In3GaP3Sb in Pmm2 by DFT-PBEsol (remark: without LO-TO splitting) → highest phonon wavenumber at q = 0 (without LO–TO splitting) 331 cm-1
In6NP5 in Pmm2 by DFT-PBEsol → Debye temperature (elastic) 296.8 K
zircon-type TiSiO4 by DFT-PBEsol → volume 9.7 Å3/atom
LaSc2Ga3 in P4/mmm, tetragonal, biaxially strained by +1.6% in the (001) plane, cell otherwise fixed by rev-vdW-DF2 → electronic density of states near the Fermi level (within about 0.2 eV) 0.536 states/eV per atom, strain energy E_s 4.537 meV/atom, mean in-plane stress (negative in compression) 2.299 GPa
K2WOCl5 in I4mm, tetragonal, same cell size and shape as Rb2WOCl5 by DFT-PBEsol → electronic density of states near the Fermi level (within about 0.2 eV) 0.410 states/eV per atom
HfZrMoNi in P4mm by MACE-MPA-0 (machine-learned potential) → volume 17.6 Å3/atom
rock-salt RaSe by PET-MAD-S 1.6+D3(BJ) (machine-learned potential) → volume 40.0 Å3/atom
W2TaMo3 in P2/m, monoclinic by DFT-r2SCAN → D_calc 14.41 g/cm3, mean nearest-neighbour (NN) spacing 2.724 Å, unit-cell edge length a 2.768 Å, cell length b 4.473 Å, cell length c 7.784 Å, angle between the a and c axes of the conventional cell 90.04 deg
InTi2C in R3m, rhombohedral, same cell size and shape as MgTi2C by DFT (LDA) → electronic density of states near the Fermi level (within about 0.2 eV) 0.378 states/eV per atom, ⟨v_F⟩ 3.724 10⁵ m/s
SbN9 in R-3, rhombohedral, under 4 GPa by G0W0+BSE → refractive index at λ = 589 nm from the Bethe–Salpeter equation 2.230
TaHfMoRh in P4mm by DFT-r2SCAN → ρ × λ parallel to the c axis 41.74 10⁻¹⁶ Ω m²
SrCu2Se2 in I4/mmm, on the lattice of SrCu2S2 by DFT-r2SCAN → calculated minimum direct energy gap 0.984 eV
stannite-type Cu2HgGeS4, -2.25% [110] uniaxial strain by DFT-PBEsol → lowest zone-centre optic mode frequency (negative when imaginary) 43.36 cm-1
Na2CaO2 in P-3m1 by MS2 (remark: doubtful: it includes the strain energy of another functional's geometry) → enthalpy of formation -1.86 eV/atom
cubic antiperovskite Sr3GeO in Pm-3m, cubic by HISS+SOC → calculated band gap 0.37 eV
Sn2ZrS3Te3 in P3m1, trigonal by rVV10 → C33 34.87 GPa, C44 7.14 GPa, Hill-averaged Poisson ratio 0.317
Lu2N in R-3m, rhombohedral, same cell size and shape as Sc2N by DFT-HSE06 → calculated band gap 0.00 eV
ordered MoSe1.5Te0.5 in P-6m2, hexagonal by HSE06+D3(BJ) → calculated band gap 0.74 eV; vs expt.: MoSe1.5Te0.5 (alloy, P63/mmc): optical gap = 1.42 eV (1 layer, photoluminescence peak)
MgGa2HfO6 in R3, rhombohedral by DFT-r2SCAN (remark: without LO-TO splitting) → highest phonon wavenumber at q = 0 (without LO–TO splitting) 691 cm-1
PtPdAgAl in P4mm, tetragonal by M06-SX → electronic density of states near the Fermi level (within about 0.2 eV) 0.182 states/eV per atom, ⟨v_F⟩ 13.80 10⁵ m/s
SiC in Cmmm, orthorhombic by r²SCAN+D3(BJ) (remark: doubtful: the k-mesh, or the interpolation on it, may be too coarse; without LO-TO splitting) → highest phonon wavenumber at q = 0 (without LO–TO splitting) 1442 cm-1; vs expt.: SiC (3C (zinc blende), F-43m): highest zone-centre phonon = 797.5 cm⁻¹ (292 K, FTIR reflectance)
Li2PbGeS4 in I-42m, tetragonal, +1.2% [001] uniaxial strain by DFT-PBEsol (remark: without LO-TO splitting) → highest phonon wavenumber at q = 0 (without LO–TO splitting) 394 cm-1
Ta5Ru in C2/m, monoclinic by r²SCAN+D3(BJ)+SOC → volume 16.9 Å3/atom
ZrNiAuAl in P-6m2, hexagonal by DFT-PBEsol → electron-phonon resistivity at 300 K 37.9 micro-ohm cm
Mg2BeHgZn2Te3S3 in P1, triclinic by optPBE-vdW → enthalpy of formation -0.76 eV/atom
ordered Ga0.25Al0.75P in P3m1, trigonal by rev-vdW-DF2 → calculated band gap 1.64 eV
MgCdS2 in P-4m2 by BLYP → volume 25.5 Å3/atom
TiSiC2 in P-4m2, +0.8% uniaxial strain along [100] by DFT-r2SCAN → volume 11.8 Å3/atom
LuNi4Ge in F-43m, cubic, same cell size and shape as LuNi4Sn by DFT-r2SCAN → electronic density of states near the Fermi level (within about 0.2 eV) 0.846 states/eV per atom, direction-averaged Drude plasma frequency 3.125 eV, directionally averaged resistivity–mean free path product 14.85 10⁻¹⁶ Ω m²
Ta2V2CN in P-3m1, trigonal by r²SCAN+SOC → volume 12.2 Å3/atom
Hf2ZrNb6Mo3 in Cmmm, orthorhombic by DFT-HSE06 → volume 18.3 Å3/atom
CsRb2MgBr5 in Immm, orthorhombic, (100) biaxial strain, ε = +1.5% by HSE06+BSE → binding energy of the first direct exciton 0.703 eV, refractive index at λ = 589 nm from the Bethe–Salpeter equation 1.818